Calculated properties

We ran DFT-r2SCAN on a neutral Cu vacancy (6-fold site) in MgCu2O4 (Imma) (28-atom cell, from the pure elements) (remark: doubtful) and found that its defect formation energy is 4.5 eV.

We ran DFT-PBEsol on the (110) surface of RhPt3 (P4/mmm) (3.9 Å film) and found that its surface energy per unit area is 2.3 J/m².

When S substituting for O (site 1 of 3) in Sr2CaWO6 (P21/c) (1 in 24) is calculated with mBEEF (remark: doubtful: it includes the strain energy of another functional's geometry), the energy of substitution is 3.7 eV.

We ran DFT-HSE06 on Zr2V2Cu3AgGa8 (Fmm2) (remark: doubtful: the cells may be in different spin or electronic states, so their differences needn't come from the stated change) and found that its volume is 16 Å³ per atom.

We ran DFT-PBEsol on Cs_Rb (10-fold site) in CoO2Rb5Te (P4/mmm, #123) (1/20 substitution) (remark: doubtful) and found that its computed largest energy gap near the Fermi level is 0.482 eV.

When AlGaIn8P4Sb6 (C2, #5) is calculated with DFT-r2SCAN, the heat of formation is -0.3 eV per atom.

We ran DFT (LDA) on a neutral Hf vacancy (site 3 of 3) in Hf3S4Te2 (P3m1) (36-atom cell, from the pure elements) (remark: doubtful: it includes the strain energy of another functional's geometry) and found that its defect formation energy is 4.6 eV.

We ran DFT-r2SCAN on Mn_Ca in Ca2SnO4 (calcium orthostannate) (Pbam, #55) (1/8 substitution) and found that its computed largest energy gap near the Fermi level is 1.900 eV and its computed gap between the highest occupied and lowest unoccupied levels is 1.900 eV. As measured, undoped Ca2SnO4 (Pbam) has a band gap of 5.05 eV.

We ran DFT-r2SCAN on B3W2 (Imm2, #44) and found that its N(E) within ~0.4 eV of E_F is 0.256 states/eV per atom.

We ran WC on CuMg4Rh(100) (I422, #97) (6.3 Å thick film) (remark: doubtful: it includes the strain energy of another functional's geometry) and found that its surface energy per unit area is 1.5 J/m².

When AcFeO4Sr (I4mm, #107) is calculated with DFT-r2SCAN, the unit-cell parameter a is 3.888 Å and the lattice parameter c is 13.10 Å.

When PtSn4(001) (P4/nbm, #125) (11.2 Å thick film) is calculated with DFT (LDA), the computed band gap E_g is 0.0 eV. As measured, bulk PtSn4 (orthorhombic PtSn4 type, Ccce) has a band gap of 0 eV (metallic, no gap).

When Sn substituting for S (site 1 of 2) in 4H-ZnS (P63mc) (1 in 16) is calculated with DFT-r2SCAN (remark: doubtful: the moment doesn't fit the electron count, so bands are partly filled on this k-mesh), the net μ_spin per cell is 0.625 μ_B and the largest single-site spin moment (m_max) is 0.122 μ_B.

When a (100)-oriented surface of BaCuSF (barium copper sulfur fluoride) (P4/nmm, #129) (4.0 Å thick film) is calculated with DFT-r2SCAN, the electron affinity (EA) is 2.3 eV.

We ran PET-OMAD-S (machine-learned potential) on K_Sr in Ca2Ga2Sr (P4/mbm, #127) (1/6 substitution) and found that its energy of substitution is 0.8 eV.

When full-Heusler NiRh2Sn(110) (8.6 Å thick film) is calculated with optPBE-vdW, the work function φ is 4.8 eV.

We ran rVV10 on a nanosheet of CSe3Ta3 (R-3, #148) (thickness 1 layer) and found that its work function φ is 4.8 eV.

We ran HISS+SOC on the (110) surface of Zr4AgZn (P4/mmm) (9.2 Å film) and found that its computed band gap E_g is 0.0 eV.

When CaIn2Ni(001) (Cmcm, #63) (7.5 Å thick film) is calculated with DFT-r2SCAN, the work function φ is 4.0 eV.

We ran DFT-HSE06 on BaCl2O6 (Fdd2, #43) and found that its computed largest energy gap near the Fermi level is 7.278 eV and its computed gap between the highest occupied and lowest unoccupied levels is 7.278 eV.

When neutral O_i in Al7As5Sb2 (I-4m2, #119) (simulation box of 28 atoms) is calculated with DFT-HSE06, the computed largest energy gap near the Fermi level is 1.158 eV and the computed gap between the highest occupied and lowest unoccupied levels is 1.158 eV.

We ran DFT-r2SCAN on Zn_Al in β-cobalt aluminide (1/16 substitution) and found that its unit-cell parameter a is 2.824 Å, its ⟨d⟩ from the doped site to its 8 NNs is 2.462 Å and its change in average atomic volume is 0.028 %.

When Sn substituting for Ga (site 2 of 6) in a sheet of Ga6Te5Se (1 in 18) is calculated with DFT-HSE06 (remark: doubtful), the work function φ is 4.4 eV.

We ran r2SCAN+D3(BJ) on Se4TeZr (P2/m, #10) and found that its median optical excitation energy is 2.727 eV.